Simulation summary

SrCuBi (space group P4/nmm) by SevenNet-0 (machine-learned potential) → lowest optical phonon at the zone centre (negative if imaginary) -36.93 cm⁻¹
AgHg2AlSe2S2 (space group P1) by PBEsol → calculated smallest direct gap 0.289 eV
CrPSe3 (space group C2/m) by rev-vdW-DF2 → lattice constant a 6.361 Å, lattice constant b 10.90 Å, lattice constant c 6.639 Å, density 4.876 g/cm³, mean distance to the nearest neighbour 2.387 Å, β of the conventional cell 108.8 °
SnSi7 (space group P-4m2), keeping the GeSi7 lattice by GFN1-xTB (tight binding) → bulk modulus 100 GPa
RbIBr6 (space group P-1) by r2SCAN → energy of formation -0.7 eV/atom
CN (space group Pnnm), at 16 GPa by HSE06+BSE → refractive index at 589 nm with excitons 2.280; vs measured: CN (Pbca): refractive index 1.462 (film, at 670 nm, 100 K, two-laser interferometry)
Pt2Ni3IrAl6 (space group Amm2) by LDA → density of states within about 0.4 eV of the Fermi level 0.406 states/eV per atom
Pt5GaAs (space group P4/mmm) by PBEsol → lowest optical phonon at the zone centre (negative if imaginary) 66.30 cm⁻¹